## Al3AsIn2Sb4 [R3m, No. 160]
PET-OMAD-S (machine-learned potential) results
lowest ω_opt(Γ) (< 0 if imaginary): 27.57 cm^-1

## tetradymite (Bi2STe2), -2% uniaxial strain along [11-20]
rVV10 results
lowest ω_opt(Γ) (< 0 if imaginary): 35.18 cm^-1

## Bi2O2Se [I4/mmm, No. 139], -1% uniaxial strain along [100]
GGA-PBEsol results
lowest ω_opt(Γ) (< 0 if imaginary): 53.76 cm^-1
isotropic average of the lattice thermal conductivity tensor at 300 K: 2.751 W/(m K)
κ_ph(300 K) perpendicular to the c axis: 3.320 W/(m K)
c-axis phonon thermal conductivity κ_ph at T = 300 K: 1.613 W/(m K)
average lattice thermal conductivity of the isotopically pure crystal at 300 K: 2.772 W/(m K)
experiment: unstrained Bi2O2Se (I4/mmm): thermal conductivity = 1 W/(m K) (polycrystal, 295 K, measured total); unstrained Bi2O2Se (I4/mmm): thermal conductivity = 1.74 W/(m K) (single crystal, in the basal plane, 300 K, frequency-domain thermoreflectance), thermal conductivity = 0.92 W/(m K) (single crystal, along c, 300 K, frequency-domain thermoreflectance)

## GeHf2O8Pb [Cmmm, No. 65]
PET-MAD-S 1.6 (machine-learned potential) results
lowest ω_opt(Γ) (< 0 if imaginary): 76.30 cm^-1
isotropic average of the lattice thermal conductivity tensor at 300 K: 13.68 W/(m K)
average lattice thermal conductivity of the isotopically pure crystal at 300 K: 13.77 W/(m K)

## Au5Sn [R32, No. 155], at 5 GPa
PET-OMAD-S (machine-learned potential) results
lowest ω_opt(Γ) (< 0 if imaginary): 46.14 cm^-1

## AsHfNi [P6_3/mmc, No. 194]
r²SCAN results
lowest ω_opt(Γ) (< 0 if imaginary): 61.81 cm^-1

## AlBaSr2 [P4mm, No. 99]
HSE06 results
lowest ω_opt(Γ) (< 0 if imaginary): 50.73 cm^-1

## γ-CuTi [P4/nmm, No. 129]
PET-OMAD-S (machine-learned potential) results
lowest ω_opt(Γ) (< 0 if imaginary): 176.1 cm^-1

## CdHgS4Zn2 [P3m1, No. 156]
Stillinger-Weber (force field) results
lowest ω_opt(Γ) (< 0 if imaginary): 52.92 cm^-1

## AlO3Sc [R-3c, No. 167]
LDA results
lowest ω_opt(Γ) (< 0 if imaginary): -205.0 cm^-1
average ε_∞: 4.616
directionally averaged long-wavelength refractive index: 2.148
linear birefringence (e-ray index minus o-ray index): -0.086

## AsPdSr [P6_3/mmc, No. 194]
r²SCAN results
lowest ω_opt(Γ) (< 0 if imaginary): 61.96 cm^-1

## BiCuO4 [Cmmm], +1% biaxial strain in the (001) plane
HSE06 results
lowest ω_opt(Γ) (< 0 if imaginary): -451.2 cm^-1

## BaBr2Cl2Cs2 [I4/mmm, No. 139], on the lattice of Cs2PbCl2Br2
r²SCAN results
lowest ω_opt(Γ) (< 0 if imaginary): -44.38 cm^-1
average ε_∞: 2.583
directionally averaged long-wavelength refractive index: 1.607
linear birefringence (e-ray index minus o-ray index): 0.030

## AgCuGa2STe3 [Cm, No. 8], +3% biaxial strain in the (001) plane
PET-MAD-S 1.6+D3(BJ) (machine-learned potential) results
lowest ω_opt(Γ) (< 0 if imaginary): 50.48 cm^-1

## AlO4Sr2 [I4/mmm, No. 139]
r²SCAN results
lowest ω_opt(Γ) (< 0 if imaginary): 127.0 cm^-1

## YK2BiSeS3 [Pm]
r²SCAN results
lowest ω_opt(Γ) (< 0 if imaginary): 44.20 cm^-1
average ε_∞: 5.636
directionally averaged long-wavelength refractive index: 2.374

## C2InPTa4 [P-6m2, No. 187]
GGA-PBEsol results
lowest ω_opt(Γ) (< 0 if imaginary): 75.37 cm^-1
e-ph resistivity at 300 K (I ∥ ab): 18.80 micro-ohm cm
phonon resistivity ρ_ph parallel to c at T = 300 K: 45.89 micro-ohm cm
λ_ep: 0.532
electron MFP at 300 K: 6.097 nm

## CuRuY [Imma, No. 74], +1% biaxial strain in the (001) plane
r²SCAN results
lowest ω_opt(Γ) (< 0 if imaginary): 114.0 cm^-1

## CaLaNi2Si4 [Amm2, No. 38], at 4 GPa
GGA-PBEsol results
lowest ω_opt(Γ) (< 0 if imaginary): 126.0 cm^-1

## AgB2LiO4 [I-4, No. 82]
HSE06 results
lowest ω_opt(Γ) (< 0 if imaginary): 127.6 cm^-1

## InO4P [Cmmm, No. 65], +1.8% shear strain between [010] and [100]
r²SCAN results
remark: doubtful: two programs disagree under PBEsol
lowest ω_opt(Γ) (< 0 if imaginary): -138.6 cm^-1

## S2Se2SnZr [Pm, No. 6], at 6 GPa
rVV10 results
lowest ω_opt(Γ) (< 0 if imaginary): 55.62 cm^-1

## O4SiZn2 [Cmmm, No. 65]
MACE-MPA-0 (machine-learned potential) results
lowest ω_opt(Γ) (< 0 if imaginary): 85.65 cm^-1

## AuZn4 [Immm, No. 71], on the lattice of AuAg4
MACE-MPA-0 (machine-learned potential) results
lowest ω_opt(Γ) (< 0 if imaginary): -27.50 cm^-1

## HfS6Sn2 [R-3, No. 148], at 2 GPa
optPBE-vdW results
lowest ω_opt(Γ) (< 0 if imaginary): 21.69 cm^-1

## Br2Cl4Cs2Se [I4/mmm, No. 139], +1.5% biaxial strain in the (001) plane
r²SCAN results
lowest ω_opt(Γ) (< 0 if imaginary): 40.92 cm^-1
average ε_∞: 3.430
directionally averaged long-wavelength refractive index: 1.852
linear birefringence (e-ray index minus o-ray index): 0.102

## BiCa2Cd2P2SbSr2 [Cm, No. 8]
r²SCAN results
lowest ω_opt(Γ) (< 0 if imaginary): 41.87 cm^-1

## Br2K [C2/m, No. 12], +1.5% biaxial strain in the (100) plane
r²SCAN results
lowest ω_opt(Γ) (< 0 if imaginary): 30.17 cm^-1

## AsGaN2Sb2 [P3m1, No. 156]
GGA-PBEsol results
lowest ω_opt(Γ) (< 0 if imaginary): 68.09 cm^-1

## BiGeSe3 [R-3, No. 148]
PET-OMat-S+D3(BJ) (machine-learned potential) results
lowest ω_opt(Γ) (< 0 if imaginary): 25.76 cm^-1

## InBiS3 [C2/m]
LDA results
lowest ω_opt(Γ) (< 0 if imaginary): 17.56 cm^-1

## Ga2N2V5Zr [Amm2, No. 38]
GGA-PBEsol results
lowest ω_opt(Γ) (< 0 if imaginary): 98.74 cm^-1